Computed values

C10H10Fe [P21/c], at 3 GPa by PBEsol => calculated bandgap energy 2.7 eV
rhombohedral Ag3Ru4 [R-3m, no. 166], -2% isotropic strain within the (0001) plane by r2SCAN => calculated bandgap energy 0.0 eV
tetragonal LaNiSi [I41md, no. 109] by HISS => calculated bandgap energy 0.0 eV; vs measured: band gap 0 eV (a metal, no gap)
tetragonal TiPt2Al [P4/mmm, no. 123] by v2-sregTM => calculated bandgap energy 0.0 eV
tetragonal Cu2CdSiS4 [I-42m, no. 121] by evGW@r²SCAN => calculated bandgap energy 2.0 eV; vs measured: Cu2CdSiS4 (orthorhombic, Pmn21): band gap 2.45 eV
tetragonal Sc4ZrAg [P4/mmm, no. 123], +0.8% isotropic strain within the (001) plane by r²SCAN+SOC => calculated bandgap energy 0.0 eV
tetragonal CsMg4SbAs2 [P4/mmm, no. 123], +2% biaxial strain in (100), no Poisson relaxation by PBEsol => calculated bandgap energy 0.9 eV
orthorhombic B4BiAsSb2 [Amm2, no. 38], +1.6% biaxial strain in (001), no Poisson relaxation by HSE06 => calculated bandgap energy 1.0 eV
rhombohedral Ti2Ni3Cu3 [R32, no. 155] by HSE06 => calculated bandgap energy 0.0 eV
trigonal Ag2SnP2 [P-3m1, no. 164] by r2SCAN => calculated bandgap energy 0.0 eV
tetragonal PbBiSe2F [P4/nmm, no. 129] by r2SCAN => calculated bandgap energy 1.1 eV
trigonal Ni2Cu4Al9 [P-3m1, no. 164] by HSE06 => calculated bandgap energy 0.0 eV
cubic Ag7Ge [Fm-3m, no. 225], +1% biaxial strain in (001), no Poisson relaxation by HSE06 => calculated bandgap energy 0.0 eV
monoclinic yttrium fluoroselenide [C2/m, no. 12] by DSH => calculated bandgap energy 4.0 eV
tetragonal BaSrMnO4 [I4mm, no. 107] by HSE06 => calculated bandgap energy 2.1 eV
tetragonal TiNb2Si2 [P4/mbm, no. 127] by HSE06 => calculated bandgap energy 0.0 eV